First-principles data

Co₃InN (space group Pm3̄m)
functional: r2SCAN
pressure derivative of the highest mode frequency: 5.6 cm-1/GPa
mode Grüneisen parameter of the highest-frequency phonon: 2.15
γ_min for phonon modes with ω ≥ 50 cm-1: 1.4
bulk modulus B: 211 GPa

CaGe (space group Cmcm)
functional: r2SCAN
pressure derivative of the highest mode frequency: 6.3 cm-1/GPa
mode Grüneisen parameter of the highest-frequency phonon: 1.47
γ_min for phonon modes with ω ≥ 50 cm-1: 0.9
bulk modulus B: 51 GPa

Pt2Te3 (space group R-3m)
functional: r2SCAN+rVV10
pressure derivative of the highest mode frequency: 1.9 cm-1/GPa
mode Grüneisen parameter of the highest-frequency phonon: 0.56
γ_min for phonon modes with ω ≥ 50 cm-1: 0.1
bulk modulus B: 52 GPa

CuAlCr₄S₈ (space group F4̄3m)
functional: r2SCAN
pressure derivative of the highest mode frequency: 8.3 cm-1/GPa
mode Grüneisen parameter of the highest-frequency phonon: 1.90
γ_min for phonon modes with ω ≥ 50 cm-1: 0.0
bulk modulus B: 98 GPa

2H-MoSe2 (space group P63/mmc)
functional: r2SCAN+rVV10
pressure derivative of the highest mode frequency: 2.5 cm-1/GPa
mode Grüneisen parameter of the highest-frequency phonon: 0.23
γ_min for phonon modes with ω ≥ 50 cm-1: 0.16
bulk modulus B: 34 GPa
measured: bulk modulus = 45.7 GPa (2H, high-pressure X-ray diffraction)

AlB2-type ZrB2 (space group P6/mmm)
functional: r2SCAN
pressure derivative of the highest mode frequency: 4.6 cm-1/GPa
mode Grüneisen parameter of the highest-frequency phonon: 1.44
γ_min for phonon modes with ω ≥ 50 cm-1: 1.21
bulk modulus B: 242 GPa
measured: bulk modulus = 218 GPa

ThCu₂ (space group P6/mmm)
functional: r2SCAN
pressure derivative of the highest mode frequency: 3.5 cm-1/GPa
mode Grüneisen parameter of the highest-frequency phonon: 1.81
γ_min for phonon modes with ω ≥ 50 cm-1: 1.0
bulk modulus B: 98 GPa

gamma-TiAl (space group P4/mmm)
functional: r2SCAN
pressure derivative of the highest mode frequency: 4.9 cm-1/GPa
mode Grüneisen parameter of the highest-frequency phonon: 1.78
γ_min for phonon modes with ω ≥ 50 cm-1: 1.56
bulk modulus B: 113 GPa
measured: TiAl (γ, P4/mmm): bulk modulus = 110 GPa (298 K)

IrPdB (space group Fdd2)
functional: r2SCAN
pressure derivative of the highest mode frequency: 3.8 cm-1/GPa
mode Grüneisen parameter of the highest-frequency phonon: 1.30
γ_min for phonon modes with ω ≥ 50 cm-1: 1.2
bulk modulus B: 248 GPa

CuAu-ordered Ga₀.₅Al₀.₅As
functional: r2SCAN
pressure derivative of the highest mode frequency: 5.4 cm-1/GPa
mode Grüneisen parameter of the highest-frequency phonon: 1.06
γ_min for phonon modes with ω ≥ 50 cm-1: -1.1
bulk modulus B: 74 GPa

In2AlAs3 (space group I-4m2)
functional: r2SCAN+rVV10
pressure derivative of the highest mode frequency: 5.1 cm-1/GPa
mode Grüneisen parameter of the highest-frequency phonon: 0.95
γ_min for phonon modes with ω ≥ 50 cm-1: -1.6
bulk modulus B: 66 GPa

Ce3Ni2B2N3 (space group I4/mmm)
functional: r2SCAN
pressure derivative of the highest mode frequency: 3.2 cm-1/GPa
mode Grüneisen parameter of the highest-frequency phonon: 0.54
γ_min for phonon modes with ω ≥ 50 cm-1: 0.49
bulk modulus B: 157 GPa

SrPdIn₄ (space group Cmcm)
functional: r2SCAN
pressure derivative of the highest mode frequency: 5.4 cm-1/GPa
mode Grüneisen parameter of the highest-frequency phonon: 1.68
γ_min for phonon modes with ω ≥ 50 cm-1: 1.1
bulk modulus B: 56 GPa

NbRhSi (space group Pnma)
functional: r2SCAN
pressure derivative of the highest mode frequency: 3.0 cm-1/GPa
mode Grüneisen parameter of the highest-frequency phonon: 1.72
γ_min for phonon modes with ω ≥ 50 cm-1: 1.5
bulk modulus B: 238 GPa

alpha-ZrNI
functional: r2SCAN+rVV10
pressure derivative of the highest mode frequency: 8.6 cm-1/GPa
mode Grüneisen parameter of the highest-frequency phonon: 0.41
γ_min for phonon modes with ω ≥ 50 cm-1: 0.01
bulk modulus B: 30 GPa

YbGa (space group Pm3̄m)
functional: r2SCAN
pressure derivative of the highest mode frequency: 4.3 cm-1/GPa
mode Grüneisen parameter of the highest-frequency phonon: 1.70
γ_min for phonon modes with ω ≥ 50 cm-1: 1.7
bulk modulus B: 54 GPa

LaMgSi₂ (space group I4₁/amd)
functional: r2SCAN
pressure derivative of the highest mode frequency: 6.8 cm-1/GPa
mode Grüneisen parameter of the highest-frequency phonon: 1.11
γ_min for phonon modes with ω ≥ 50 cm-1: 1.06
bulk modulus B: 74 GPa

VPd₂ (space group Immm)
functional: r2SCAN
pressure derivative of the highest mode frequency: 2.7 cm-1/GPa
mode Grüneisen parameter of the highest-frequency phonon: 2.16
γ_min for phonon modes with ω ≥ 50 cm-1: 2.0
bulk modulus B: 177 GPa

Y₄CuO₇ (space group C2/m)
functional: r2SCAN
pressure derivative of the highest mode frequency: 7.1 cm-1/GPa
mode Grüneisen parameter of the highest-frequency phonon: 1.55
γ_min for phonon modes with ω ≥ 50 cm-1: 0.53
bulk modulus B: 133 GPa

La2Zn6Ge3 (space group P-62m)
functional: r2SCAN
pressure derivative of the highest mode frequency: 4.2 cm-1/GPa
mode Grüneisen parameter of the highest-frequency phonon: 1.44
γ_min for phonon modes with ω ≥ 50 cm-1: 1.4
bulk modulus B: 82 GPa

PtTe (space group R-3m)
functional: r2SCAN+rVV10
pressure derivative of the highest mode frequency: 2.5 cm-1/GPa
mode Grüneisen parameter of the highest-frequency phonon: 0.82
γ_min for phonon modes with ω ≥ 50 cm-1: 0.45
bulk modulus B: 59 GPa

SrPtAs (space group P63/mmc)
functional: r2SCAN
pressure derivative of the highest mode frequency: 4.6 cm-1/GPa
mode Grüneisen parameter of the highest-frequency phonon: 1.64
γ_min for phonon modes with ω ≥ 50 cm-1: 0.7
bulk modulus B: 75 GPa

VMn (space group Pm3̄m)
functional: r2SCAN
pressure derivative of the highest mode frequency: 3.0 cm-1/GPa
mode Grüneisen parameter of the highest-frequency phonon: 1.06
γ_min for phonon modes with ω ≥ 50 cm-1: 1.06
bulk modulus B: 90 GPa

Ta₆Zn₇ (space group R3̄m)
functional: r2SCAN
pressure derivative of the highest mode frequency: 2.9 cm-1/GPa
mode Grüneisen parameter of the highest-frequency phonon: 1.69
γ_min for phonon modes with ω ≥ 50 cm-1: 1.4
bulk modulus B: 179 GPa